Simulation summary

1. HfTi₃Ge₂Si₆ in P2, #3, at 3 GPa: LDA DOS within ~0.4 eV of EF 0.358 states/eV per atom
2. LaMn₂Ni₃ in P6/mmm, #191: revPBE net magnetic moment μ 1.3 μB per atom
3. SnSi₃O₈ in Cmmm, #65: SevenNet-l3i5+D3(BJ) (machine-learned potential) atomic volume 9 A^3/atom
4. Y₂O₃ (yttria) in R3̄c, #167: PBEsol electron effective mass m* 0.48 m₀
5. Cr2ZrTiN4 in Pmm2, +1.5% uniaxial strain along [010], other dimensions held: PBE DOS within ~0.2 eV of EF 0.277 states/eV per atom, spin polarization around the Fermi energy -42.70 %, largest single-site spin moment (m_max) 2.412 μB
6. NaHgSb in P6₃/mmc, #194: PBE atomic volume 30 A^3/atom
7. CoAl₂ in P3̄m1, #164: SevenNet-0 (machine-learned potential) elastic tensor component C44 30.44 GPa, νH 0.419, polycrystalline P-wave velocity 6.820 km s⁻¹, vt (polycrystal) 2.543 km s⁻¹, ΘD (elastic) 359.4 K
8. ScPb₂TaO₆ in Pmm2, #25: SevenNet-0 (machine-learned potential) atomic volume 14 A^3/atom
9. cubic PZO: PBE atomic volume 15 A^3/atom; vs observed: PbZrO3 (Pbam): volume = 14.27 Å³/atom (100 K, diffraction)
10. Sc3TiN4 in Pm-3m, +1.5% biaxial strain in the (110) plane: PBE DOS within ~0.2 eV of EF 0.175 states/eV per atom, energy difference ΔE with respect to the unstrained lattice 7.122 meV atom⁻¹, average in-plane stress (σxx + σyy)/2 (tensile > 0) 7.024 GPa
11. Magnéli phase V5O9 in P-1, +1.6% biaxial strain in the (001) plane: PET-OMat-S (machine-learned potential) energy difference ΔE with respect to the unstrained lattice 5.460 meV atom⁻¹, average in-plane stress (σxx + σyy)/2 (tensile > 0) 5.104 GPa
12. Ga₃Al₄NAs₆ in R3m, #160: PET-OMAD-S+D3(BJ) (machine-learned potential) atomic volume 20 A^3/atom
13. WVSe₂Te₂ in P6̄m2, #187, on the lattice of WMoSe2Te2: r²SCAN net magnetic moment μ 0.2 μB per atom
14. PtCoSi₄ in R3̄m, #166: PBE theoretical Eg 0.0 eV
15. W₆RhPt in P4/mmm, #123, +2% biaxial strain in the (001) plane: LDA DOS within ~0.2 eV of EF 0.933 states/eV per atom
16. Sn₃SiGe₄ in P3m1, #156, +1.5% biaxial strain in the (0001) plane: GFN1-xTB (tight binding) energy difference ΔE with respect to the unstrained lattice 4.421 meV atom⁻¹, average in-plane stress (σxx + σyy)/2 (tensile > 0) 1.634 GPa